First-principles data

Q: What does LDA give for As2Li4Sr in R-3m (in the Li4SrP2 lattice)?
A: The computed band gap is 0.6 eV.

Task: estimate the PBEsol+SOC result for S5Se5V4Zr in P3m1.
Answer: computed band gap 0.0 eV

Task: estimate the WC result for Co4Ti3Mn in Im-3m.
Answer: net spin moment 0.8 μB/atom

Task: estimate the rVV10 result for ordered In0.6Al0.4P in I-4m2.
Answer: hole eff. mass (directional harmonic avg.) 0.205 m0

Task: estimate the HISS result for Ti2Al5 in C2/m.
Answer: average volume per atom 16 Å^3/atom

Q: What does r²SCAN give for L12 Pt3In in Pm-3m?
A: The D(E) averaged from about 0.2 eV below to about 0.2 eV above EF is 0.716 states/eV per atom and the average vF is 4.212 10⁵ m/s.

Task: estimate the GGA-PBEsol result for CaCu2Ge2 in I4/mmm.
Answer: ρph(300 K) in the ab plane 12.38 μΩ cm, phonon contribution to the c-axis resistivity at 300 K 7.000 μΩ cm, EPC constant λ 0.311 and electronic mean free path at T = 300 K 12.53 nm

Task: estimate the GGA-PBEsol result for BeMg2O3 in Cc.
Answer: electron effective mass m* 0.37 m0

Task: estimate the AM05 result for Ag3Te2 in P4mm.
Answer: D(E) averaged from about 0.2 eV below to about 0.2 eV above EF 0.461 states/eV per atom

Task: estimate the r²SCAN result for CdF6Th in Fm-3m.
Answer: mass density 4.297 g/cm³, mean NN distance 2.224 Å, unit-cell parameter a 8.915 Å and Cd-site bond length averaged over the 6 nearest neighbours 2.223 Å

Q: What does MACE-MPA-0 (machine-learned potential) give for Mo6Ta2TiZr in Amm2?
A: The formation energy is 0.0 eV atom⁻¹.

Task: estimate the r²SCAN+SOC result for monoclinic wolframite scandium niobate (-2% [001] uniaxial strain).
Answer: average volume per atom 12 Å^3/atom

Task: estimate the rVV10 result for PbCdBr2I2 in C2/m (+2.25% shear strain between [010] and [001]) (remark: without LO-TO splitting).
Answer: highest optical phonon frequency at Γ 129 cm^-1

Q: What does rVV10 give for AlSnSe3 in P-31m (on the lattice of InSnSe3) (remark: without LO-TO splitting)?
A: The highest optical phonon frequency at Γ is 257 cm^-1.

Q: What does PET-OMAD-S (machine-learned potential) give for GeMgNP in I2_12_12_1?
A: The formation energy is -0.3 eV atom⁻¹.

Q: What does GGA-PBEsol give for BHf2Ru6 in Fm-3m?
A: The formation energy is -0.4 eV atom⁻¹.

Q: What does HSEsol give for AlAs2Ga2P in Cm?
A: The computed band gap is 2.0 eV.

Task: estimate the r²SCAN result for AuLu3O6 in P-1.
Answer: electron effective mass m* 1.68 m0

Q: What does HSE06+D3(BJ) give for S6Te2TiW3 in P3m1?
A: The formation energy is -0.8 eV atom⁻¹.

Q: What does HSE give for NiAs-type barium oxide (remark: without LO-TO splitting)?
A: The highest optical phonon frequency at Γ is 437 cm^-1.
When BaO (Fm-3m) is measured, the highest zone-centre phonon is 146 cm⁻¹ (infrared TO mode).

Q: What does r²SCAN+D4 give for MgBe4S2Se3 in Imm2?
A: The mean high-frequency relative permittivity is 5.106 and the long-wavelength refractive index n∞ averaged over polarisation directions is 2.260.

Q: What does PET-MAD-S 1.6 (machine-learned potential) give for AsHfP2Ta2 in Amm2?
A: The G_Hill is 106.2 GPa, the Hill-averaged Young's modulus is 259.7 GPa, the Voigt-Reuss-Hill Poisson ratio ν_VRH is 0.223, the isotropic aggregate VP is 5.183 km/s, the transverse acoustic velocity vT in polycrystalline form is 3.096 km/s and the Debye temperature from elastic constants is 397.4 K.

Q: What does GFN1-xTB (tight binding) give for MoS4Zr in Pm (ε_biax = +1.5% in the (001) plane) (remark: doubtful: it relaxed to a cell whose proportions differ from the given one's by over 8%)?
A: The lowest zone-center optical phonon frequency (negative if imaginary) is 99.89 cm^-1.

Q: What does r²SCAN give for La2AgAuIn2Ga4 in C2?
A: The D(E) averaged from about 0.4 eV below to about 0.4 eV above EF is 0.300 states/eV per atom, the highest Gamma-point phonon wavenumber of the calculated cell is 222.8 cm^-1 and the energy relative to the composition-weighted average of LaAuInGa2 and LaAgInGa2 in their Imm2 forms is 1.828 meV per atom.

Task: estimate the DSH result for Li8Po3Te in Pm-3m.
Answer: computed band gap 3.3 eV

Task: estimate the r²SCAN result for As2MnRhSr in F222.
Answer: formation energy -0.9 eV atom⁻¹

Q: What does r²SCAN give for BiCsF6Pb in P312?
A: The electron effective mass m* is 0.80 m0.

Q: What does r²SCAN give for CsF6KPb in P3m1 (ε_biax = -1% in the (0001) plane)?
A: The mean high-frequency relative permittivity is 2.286, the long-wavelength refractive index n∞ averaged over polarisation directions is 1.512 and the extraordinary minus ordinary refractive index is -0.020.

Task: estimate the r²SCAN+D3(BJ)-ATM result for zinc titanium nitride in P3m1.
Answer: average volume per atom 11 Å^3/atom

Task: estimate the MACE-MPA-0 (machine-learned potential) result for Cd2CoSn in P6_3/mmc.
Answer: bulk elastic modulus 80 GPa

Q: What does HSE give for Co2MgY2 in Immm (under an applied pressure of 1.5 GPa)?
A: The average volume per atom is 19 Å^3/atom.

Q: What does GGA-PBEsol give for Hg2MgSe4Zn in R3m (uniaxial strain ∥ [0001]: +2.4%, transverse dimensions constant) (remark: without LO-TO splitting)?
A: The highest optical phonon frequency at Γ is 277 cm^-1.